Simulation summary

Formula	Symmetry	System	Theory	Remark	Result	measured
InGa6Sb3As4	R3m, No. 160	-	SCAN+rVV10	-	calculated VBM–CBM gap 0.00 eV	-
V6CrFe	Cmmm, No. 65	at 5 GPa	r2SCAN	-	calculated VBM–CBM gap 0.00 eV	-
NaBaSnNbO6	F-43m, No. 216	-	MACE-MPA-0 (machine-learned potential)	-	polycrystalline longitudinal sound velocity 6.790 km s⁻¹; transverse wave speed c_T in a polycrystalline solid 3.897 km s⁻¹; elastic-constant Debye temperature T_D 538.0 K	-
CuAg3	Pm-3m, No. 221	-	WC	-	mean Fermi speed 9.723 10⁵ m/s	-
CoAuAgSn2	P3m1, No. 156	moments aligned ferromagnetically	PBEsol	-	calculated VBM–CBM gap 0.00 eV	-
CuInSn	F-43m, No. 216	-	LDA	-	formation energy from the elements -0.05 eV atom⁻¹	-
RhAs	P63/mmc, No. 194	-	PBEsol	-	electronic DOS in a window of about ±0.2 eV centered on the Fermi energy 0.582 states/eV per atom; mean Fermi speed 5.916 10⁵ m/s	-
Mn3N2	I4/mmm, No. 139	(001) biaxial strain, ε_∥ = +2%, ε_⊥ = 0	OFR2	not the ground state; doubtful: a control may not isolate what it is meant to, or may not be quite as described	electronic DOS in a window of about ±0.2 eV centered on the Fermi energy 0.597 states/eV per atom; degree of spin polarisation around E_F -19.04 %; largest local magnetic moment (spin contribution) 2.919 μ_B	unstrained Mn3N2 (I4/mmm): ordered moment 3.4 μB (for Mn, 11 K, neutron powder diffraction)
MgCrMn2B4	Pmmm, No. 47	-	SevenNet-0 (machine-learned potential)	-	formation energy from the elements -0.43 eV atom⁻¹	-
MgGa2Te4	Fmm2	-	PBEsol	-	onset energy of strong light absorption (abs. coeff. 10/μm) 1.698 eV; optical reflectivity at a wavelength of 589 nm 33.16 %; index of refraction at 589 nm 3.549; extinction coefficient k at 589 nm 0.738; index of refraction at 193 nm 1.186; extinction coefficient k at 193 nm 2.322	-
HfFeNi6	P4/mmm, No. 123	+2% [001] uniaxial strain, lateral dimensions fixed	PBEsol	-	average nearest-neighbor distance 2.490 Å; min. Hf–1NN distance 2.549 Å; longest Hf–X distance (X = first-shell neighbor) 2.610 Å	-
LiZnBN2	I-4m2, No. 119	-	PET-OMAD-S (machine-learned potential)	-	C44 11.77 GPa; isotropic Poisson ratio (VRH) 0.374; polycrystalline longitudinal sound velocity 6.491 km s⁻¹; transverse wave speed c_T in a polycrystalline solid 2.916 km s⁻¹; elastic-constant Debye temperature T_D 428.2 K	-
MgHfPtZn	P42/mmc	-	HSEsol+SOC	-	mean atomic volume 16.7 Å3/atom	-
Bi3SbS3	P21/m, No. 11	-1% (100) biaxial strain	revM06	-	calculated min. direct gap 2.433 eV	-
Rb3NaAu2Bi2	Pm, No. 6	-	PET-MAD-S 1.6 (machine-learned potential)	-	incompressibility 17 GPa	-
Zr4W	I4/m	-	HSE06	-	electronic DOS in a window of about ±0.2 eV centered on the Fermi energy 0.922 states/eV per atom; isotropic shear modulus μ (Hill approximation) 37.17 GPa; modulus of elasticity (Hill average) 98.92 GPa; C11 119.4 GPa; C12 87.07 GPa; C13 66.83 GPa	-